Crystal  Symmetry  System  Functional  Remark  Result  lab value
Ba2ZrTiO6  Fm-3m  -  DFT-LDA  -  mean electronic relative permittivity 5.689; long-wavelength refractive index (mean over directions) 2.385; birefringence (extraordinary less ordinary index) 0.000  -
rhombohedral In$_{3}$Al$_{3}$Sc$_{2}$O$_{12}$  R3, rhombohedral  -  GGA-PBE  -  hole mass (harmonic mean over directions) 3.322 m_e  -
monoclinic Sn$_{2}$TiSe$_{6}$  C2/m, monoclinic  freestanding sheet, 2-layer-thick film  PBE+D3(BJ)  -  mean distance to the nearest neighbour 2.631 Å; height between the outermost atoms 9.380 Å; mean spacing of the layers 6.002 Å  -
tetragonal Ga$_{2}$CuAgSe$_{4}$  I-4, tetragonal  neutral O interstitial (O$_{\mathrm{i}}$), 32 atoms per supercell  BLYP  -  computed widest gap near the Fermi level 0.449 eV; computed gap between filled and empty levels 0.449 eV  -
(010)-oriented orthorhombic ordered Hf$_{0.5}$Ti$_{0.5}$Si$_{2}$ surface  Amm2, orthorhombic  5.4 Å thick layer  GGA-PBE  -  mean distance to the nearest neighbour 2.517 Å; distance between the film's outermost nuclei 3.910 Å; shortest distance between two atoms 2.374 Å  -
orthorhombic Ga$_{2}$AlInSb$_{4}$  Pmm2, orthorhombic  -  GGA-PBE  -  formation energy -0.14 eV per atom  -
(110)-oriented rock-salt strontia surface  -  9.0 Å thick layer  rigid-ion Morse (force field)  -  surface energy 1.09 J/m²  -
α-quartz GeO2  P3221  -  GW (G₀W₀@PBEsol)  -  computed band gap 5.97 eV  band gap = 6.6 eV (hexagonal, quartz type)
MgIr2Si  Fm-3m  neutral Mg-on-Si antisite, 32-atom cell  GGA-PBEsol  -  density of states within about 0.4 eV of the Fermi level 0.152 states/eV per atom  -
K4HfCS6  Imm2  (010) surface, 11.3 Å film  optB86b-vdW  -  electron affinity 3.15 eV  -
Na3PS4  I-43m  (001) surface, 6.9 Å film  PBE+D3(BJ)  -  ionization potential 5.96 eV  -
(110)-oriented zircon-type yttrium vanadate surface  -  5.0 Å thick layer  GGA-PBEsol  -  mean distance to the nearest neighbour 1.795 Å; distance between the film's outermost nuclei 4.494 Å; shortest distance between two atoms 1.684 Å  -
orthorhombic Nb$_{2}$TiZrB$_{8}$  Cmmm, orthorhombic  -  revTPSS  -  computed band gap 0.00 eV  -
K2HgO2  I4/mmm  -  GGA-PBEsol  -  lattice constant a 3.892 Å; lattice constant c 13.95 Å  a = 3.92, c = 13.974 Å (diffraction)
4H-carborundum  -  -  GGA-PBEsol  -  lattice constant a 3.083 Å; lattice constant c 10.09 Å; density 3.204 g/cm³; mean distance to the nearest neighbour 1.888 Å; shortest distance between two atoms other than H 1.887 Å  a = 3.08 Å (4H, may contain about 1 at% Al, X-ray diffraction), density = 3.21 g/cm³ (4-layer polytype, ceramic, sintered, mixed 4H/6H, powder with 0.6 wt% O)
(100)-oriented tetragonal Hf$_{3}$Ge$_{2}$ surface  P4/mbm, tetragonal  3.6 Å thick layer  MS2  -  work function 3.98 eV  -
monoclinic Sc$_{2}$S$_{3}$ (scandium sesquisulfide)  C2/m, monoclinic  -  PBE0  -  computed widest gap near the Fermi level 2.470 eV; computed gap between filled and empty levels 2.470 eV  Sc2S3 (Fddd): band gap = 2.53 eV (powder, diffuse reflection spectroscopy)
tetragonal ordered AlP$_{0.25}$Sb$_{0.75}$  I-42m, tetragonal  -  GGA-PBEsol  doubtful  mean electronic relative permittivity 11.29; long-wavelength refractive index (mean over directions) 3.359  -
rhombohedral NaSbSeTe  R3m, rhombohedral  -  HSE  -  computed widest gap near the Fermi level 1.347 eV; computed gap between filled and empty levels 1.347 eV  -
orthorhombic In$_{2}$Mg$_{2}$Ba$_{4}$Si$_{3}$Ge  Fmm2, orthorhombic  neutral Ge-on-Mg antisite (GeMg) (next to 1 Ge and 2 Si), 24 atoms per supercell  GGA-PBE  -  density of states within about 0.4 eV of the Fermi level 0.399 states/eV per atom  -
InAlO3  C2/m  -  MACE-MPA-0 (machine-learned potential)  without LO-TO splitting  highest zone-center phonon frequency 752 cm⁻¹  -
(110)-oriented tetragonal MoGeSi surface  I4mm, tetragonal  7.0 Å thick layer  MACE-MPA-0 (machine-learned potential)  -  surface energy 1.59 J/m²  -
tetragonal In$_{8}$AuCuMn$_{2}$  P422, tetragonal  -  GGA-PBE  not the ground state  net magnetic moment 0.53 μB per atom  -
RuIr3O8  Cmmm  Nb substituting for Ir (site 1 of 2), 1 in 6  r²SCAN  -  lattice constant a 6.452 Å; lattice constant b 6.409 Å; lattice constant c 6.294 Å; mean distance from the doped site to its 6 nearest neighbours 1.982 Å; change in volume per atom 1.571 %  -